DFT results

Calculations on Lu₂Mn₃NiSn₄ (C222) with PBEsol yield an enthalpy of formation of -0.10 eV atom⁻¹.
Calculations on Mn₂B₂Si (Cmmm) ((001) plane strained biaxially by -2.4%) with LDA yield a computed E_gap of 0.00 eV.
With HSE06, we obtain for Li6YLuAs4 (C2/m) a wavenumber of the lowest-lying optical phonon at the Brillouin zone centre (negative if imaginary) of 86.34 cm-1.
With PBEsol, we obtain for LaLuScAu3 (I4/mmm) a density of states within about 0.4 eV of the Fermi energy of 0.788 states/eV per atom.
Calculations on HfTaRh6 (P4/mmm) with PBEsol (remark: without LO-TO splitting) yield a highest Γ-point phonon frequency of 234 cm-1.
With PET-OMat-S (machine-learned potential), we obtain for Ni2CuAl3 (Cmmm) (at 10 GPa) a volume of 11.6 Å^3/atom.
Calculations on LiBaSrO₆I (R3) with PBEsol yield a theoretical density of 5.849 g cm⁻³, a ⟨dNN⟩ of 2.088 Å, a unit-cell edge length a of 5.676 Å, a unit-cell parameter c of 13.88 Å and an average Li-site bond length (9 nearest neighbors) of 2.573 Å.
Experimentally, Li3Sb (Fm-3m) has a volume of 17.64 Å³/atom (diffraction). Calculations on Li₃Sb (Pm3̄n) with LDA yield a volume of 16.8 Å^3/atom.
With r2SCAN, we obtain for WPd₃ (I4/mmm) (+2% uniaxial deformation along [110]) an average Poisson strain of -0.628 %.
Calculations on Ti₂MoS₅Se (Cm) with r2SCAN+D3(BJ) yield a theoretical density of 4.207 g cm⁻³, a ⟨dNN⟩ of 2.424 Å, a unit-cell edge length a of 17.27 Å, a unit-cell parameter b of 3.285 Å, a unit-cell parameter c of 6.293 Å and a lattice angle β of the conventional cell of 107.7 °.
With PBEsol, we obtain for ordered Mg₀.₅Zn₁.₅Ag (P6/mmm) an elastic constant C33 of 181.0 GPa, an elastic constant C44 of 36.28 GPa, a polycrystalline Poisson's ratio ν (Hill average) of 0.297, an aggregate compressional wave velocity VP of 4.503 km/s, a transverse sound velocity vt of the polycrystalline aggregate of 2.421 km/s and a Debye temperature from elastic wave velocities of 314.5 K.
With r2SCAN+D3(BJ), we obtain for Zr₃S₃Se₂Te (Cm) a unit-cell edge length a of 19.49 Å, a unit-cell parameter b of 3.761 Å, a unit-cell parameter c of 6.250 Å, a theoretical density of 4.754 g cm⁻³, a ⟨dNN⟩ of 2.614 Å and a lattice angle β of the conventional cell of 92.59 °.